DFT results

Within r²SCAN, the (010) Al2GaB2N5 surface (space group Imm2) (7.1 Å slab) is found to have a theoretical lowest direct band-gap energy E_dir of 2.083 eV. Within HSE, the (100) AlIn2NP2 surface (space group Imm2) (9.4 Å slab) is found to have a theoretical lowest direct band-gap energy E_dir of 1.479 eV. A thin film exposing the (11-20) face of CuKCl2 (~10 Å thick, indexed on the ordered crystal's axes, outermost K replaced by Na) was studied in HISS, where its theoretical lowest direct band-gap energy E_dir equals 5.478 eV. In experiments on bulk GeS0.5Se0.5 (alloy, Pnma), the smallest direct gap is 1.38 eV (polarised absorption and photoreflectance). Within rev-vdW-DF2, a freestanding sheet of ordered GeS0.5Se0.5 (space group P2_1/c) (2 ML) is found to have a theoretical lowest direct band-gap energy E_dir of 1.389 eV. As measured, SnO2 (tetragonal, P42/mnm) has a band gap of 3.6 eV. SnO2 (space group Pnma) was studied in HSE, where its theoretical lowest direct band-gap energy E_dir equals 3.280 eV. HgCd4S3Se2 (space group Imm2) was studied in HSEsol, where its theoretical lowest direct band-gap energy E_dir equals 1.250 eV. The (110) surface of B2PAs (space group I-42d) (8.2 Å film) was studied in PBEsol+D3(BJ), where its theoretical lowest direct band-gap energy E_dir equals 0.713 eV. Within SOGGA, the (010) CdUO4 surface (space group Cmmm) (14.1 Å slab) is found to have a theoretical lowest direct band-gap energy E_dir of 2.033 eV. The (11-20) face of rubidium hexafluorobismuthate (RbBiF6) (space group R-3) (15.7 Å slab) was studied in r²SCAN+SOC, where its theoretical lowest direct band-gap energy E_dir equals 3.905 eV. the (110) In6P2As3Sb surface (space group P2/m) (3.4 Å slab) was studied in HSE, where its theoretical lowest direct band-gap energy E_dir equals 0.491 eV. the (110) InFrO2 surface (space group I-42d) (11.2 Å slab) was studied in HSE, where its theoretical lowest direct band-gap energy E_dir equals 2.771 eV. the (010) TaLaCa2O6 surface (space group C2/m) (5.9 Å slab) was studied in HISS, where its theoretical lowest direct band-gap energy E_dir equals 4.537 eV. Within GGA-PBEsol, Sr2CdAs2 (space group Cmc21) is found to have a theoretical lowest direct band-gap energy E_dir of 0.557 eV. A freestanding sheet of InSn2SbSe5 (space group Cmc2_1) (1-layer-thick film) was studied in HSE, where its theoretical lowest direct band-gap energy E_dir equals 1.724 eV. the (010) ordered Tl2S0.5Se0.5 surface (space group C2/m) (4.4 Å slab) was studied in HSE, where its theoretical lowest direct band-gap energy E_dir equals 1.708 eV. Within rMS-RPBEl, the (100) ordered In0.2Al0.8P surface (space group I-4) (4.4 Å slab) is found to have a theoretical lowest direct band-gap energy E_dir of 1.095 eV. Within r²SCAN+D3(BJ), a freestanding sheet of HfSeHBr (space group R3m) (3 ML) (remark: doubtful: the gap is so narrow that the bands may be crossed or inverted) is found to have a theoretical lowest direct band-gap energy E_dir of 0.065 eV. Within r²SCAN, AgInSeTe (space group Cc) is found to have a theoretical lowest direct band-gap energy E_dir of 0.430 eV. the (010) ZnCd2SeTe2 surface (space group Cmc2_1) (3.8 Å slab) was studied in WC, where its theoretical lowest direct band-gap energy E_dir equals 2.100 eV. ordered Zr0.75Ti0.25S2 (space group R-3m) was studied in HSE12s, where its theoretical lowest direct band-gap energy E_dir equals 1.398 eV. The (101) surface of Rb2PdBr4Cl2 (space group I4/mmm) (17.6 Å film) was studied in TASK, where its theoretical lowest direct band-gap energy E_dir equals 1.331 eV. the (11-20) Cu2Ca2AsSb surface (space group P-6m2) (6.4 Å slab) was studied in HSEsol, where its theoretical lowest direct band-gap energy E_dir equals 1.004 eV. Within HSE, the (001) PdPb2Cl6 surface (space group P2_1/c) (12.1 Å slab) is found to have a theoretical lowest direct band-gap energy E_dir of 3.080 eV. Within PBEsol+D3(BJ), the (100) surface of Ga6PAs5 (space group C2) (11.9 Å film) is found to have a theoretical lowest direct band-gap energy E_dir of 0.939 eV. The (100) surface of In2Ga2AlSb5 (space group I-4m2) (6.7 Å film) was studied in HSE12s, where its theoretical lowest direct band-gap energy E_dir equals 0.751 eV. Within r²SCAN, AgCsTeCl6 (space group P312) is found to have a theoretical lowest direct band-gap energy E_dir of 2.737 eV. The (010) surface of SrWO4 (space group Cmc21) (14.5 Å film) was studied in HSE, where its theoretical lowest direct band-gap energy E_dir equals 3.965 eV. Within r²SCAN, GaZnAgSe3 (space group Cm) is found to have a theoretical lowest direct band-gap energy E_dir of 0.586 eV. the (100) Tl3SeF surface (space group P2_1/m) (15.2 Å slab) was studied in HSE, where its theoretical lowest direct band-gap energy E_dir equals 1.742 eV. A freestanding sheet of strontium hydride iodide (SrHI) (space group P4/nmm) (2 ML) was studied in HSE06+D3, where its theoretical lowest direct band-gap energy E_dir equals 4.763 eV. The (010) surface of Pb7S5Se2 (space group P-1) (8.5 Å film) was studied in HISS, where its theoretical lowest direct band-gap energy E_dir equals 1.214 eV. SnHf3S8 (space group P2/m) was studied in DFT-LDA, where its theoretical lowest direct band-gap energy E_dir equals 0.998 eV.